Q: What does OFR2 give for Na₂AuCoO₄ (space group Cm, no. 8) (+1.5% (100) biaxial strain)?
A: The computed bandgap energy is 1.15 eV.

Task: estimate the HSE03 result for LiCaAs (space group P6₃/mmc, no. 194).
Answer: computed bandgap energy 1.54 eV

Experimentally, unstrained WP (B31, Pnma) has a band gap of 0 eV (a metal, no gap).
Q: What does vdW-DF3-opt2 give for orthorhombic tungsten monophosphide (+4.5% (001) biaxial strain)?
A: The computed bandgap energy is 0.00 eV.

Task: estimate the HSE06 hybrid DFT result for WPt (space group P4/nmm).
Answer: computed bandgap energy 0.00 eV

Task: estimate the BEEF-vdW result for Mg2SSe (space group R-3m).
Answer: computed bandgap energy 2.07 eV

Measurements on AgHgPS4 (Pc) find a band gap of 2.63 eV (optical band gap).
Task: estimate the HSE06 hybrid DFT result for AgHgPS₄ (space group Pc, no. 7).
Answer: computed bandgap energy 2.58 eV

Task: estimate the HISS result for Cs2TeI4 (space group I4/mmm).
Answer: computed bandgap energy 2.80 eV

Q: What does TASK give for SrCaSe6 (space group P-4) (on the lattice of SrCaS6)?
A: The computed bandgap energy is 1.36 eV.

Task: estimate the HSE06 hybrid DFT result for ordered Mg₀.₈Zn₀.₂S (space group R3m, no. 160) (constrained to the Mg₄ZnSe₅ lattice).
Answer: computed bandgap energy 3.21 eV

Q: What does OFR2 give for Hf2Nb2CN3 (space group Pmm2)?
A: The computed bandgap energy is 0.00 eV.

Experimentally, CdS (wurtzite, zincblende) has a band gap of 2.42 eV (300 K, direct).
Q: What does HISS give for rock-salt cadmium monosulfide (space group Fm3̄m, no. 225)?
A: The computed bandgap energy is 1.69 eV.

Q: What does HSE06 hybrid DFT give for InNi₂Si₂ (space group I4/mmm, no. 139) (constrained to the MgNi₂Si₂ lattice)?
A: The computed bandgap energy is 0.00 eV.

Q: What does HSE06+D3(BJ) give for ScSb₃Se₄Te₂ (space group Pm, no. 6)?
A: The computed bandgap energy is 0.73 eV.

Q: What does HSE06 hybrid DFT give for AuInTe₂ (space group R3m, no. 160)?
A: The computed bandgap energy is 0.00 eV.

When unstrained ZrO2 (P21/c) is measured, the band gap is 5.5 eV.
Task: estimate the HSE12s result for rutile-type ZrO2 (space group P42/mnm) (+3% biaxial strain in the (001) plane, other dimensions held).
Answer: computed bandgap energy 5.30 eV

Task: estimate the HSE06 hybrid DFT result for Zr6Ta3Ir2Rh (space group Cmmm) (+2.25% biaxial strain in the (100) plane).
Answer: computed bandgap energy 0.00 eV

Task: estimate the GW (G₀W₀@r²SCAN) result for ZrSi₂O₆ (space group P3̄1m, no. 162).
Answer: computed bandgap energy 6.09 eV

Task: estimate the PBEsol+DMFT result for PdPtS2 (space group Pmmm).
Answer: computed bandgap energy 0.00 eV

Q: What does GW (G₀W₀@PBE) give for LiBiS2 (space group R-3m) (+1.5% biaxial strain in the (0001) plane, other dimensions held)?
A: The computed bandgap energy is 1.94 eV.

Q: What does HSE06 hybrid DFT give for RbK₂LaBr₆ (space group R3, no. 146) (ε_biax = +1% in the (0001) plane, all other strains zero)?
A: The computed bandgap energy is 5.70 eV.

Task: estimate the GW (G₀W₀@PBE) result for ZrTiSi₂O₈ (space group Immm, no. 71).
Answer: computed bandgap energy 3.07 eV

Task: estimate the HSE06 hybrid DFT result for Sc₂InN₃ (space group I4/mmm, no. 139) (+2.25% (001) biaxial strain).
Answer: computed bandgap energy 1.67 eV

Task: estimate the HSE06 hybrid DFT result for MgBeZnSe₃ (space group P3m1, no. 156).
Answer: computed bandgap energy 3.22 eV

Task: estimate the HISS result for Pt₂CuGa (space group P4/mmm, no. 123) (constrained to the Pt₂CuAl lattice).
Answer: computed bandgap energy 0.00 eV

Task: estimate the DD-RSH-CAM result for Ca₈SeSTe₆ (space group Pmm2, no. 25).
Answer: computed bandgap energy 3.80 eV

As measured, unstrained InSe (layered bulk crystal, polytype not specified, R3m) has a band gap of 1.35 eV (optical transmission).
Task: estimate the r²SCANh result for γ-indium(II) selenide (space group R3m, no. 160) (-2.4% [112̄0] uniaxial strain).
Answer: computed bandgap energy 1.42 eV

Q: What does GGA-PBEsol give for ZrSe (space group P6̄m2, no. 187) (constrained to the ZrTe lattice)?
A: The computed bandgap energy is 0.00 eV.

Task: estimate the HSE06 hybrid DFT result for LiSi2P3 (space group Imm2) (+2.25% shear strain between [001] and [100]).
Answer: computed bandgap energy 0.78 eV

Task: estimate the GGA-PBEsol result for Er₂SbO₂ (space group I4/mmm, no. 139).
Answer: computed bandgap energy 0.00 eV

Task: estimate the r²SCAN+D3(BJ) result for Li₂CdSnS₃Se (space group Cm, no. 8).
Answer: computed bandgap energy 2.13 eV

Task: estimate the HSE06 hybrid DFT result for BTaO₄ (space group F4̄3m, no. 216).
Answer: computed bandgap energy 6.43 eV

Q: What does HSE06 hybrid DFT give for K₂HgSe (space group Fm3̄m, no. 225)?
A: The computed bandgap energy is 2.43 eV.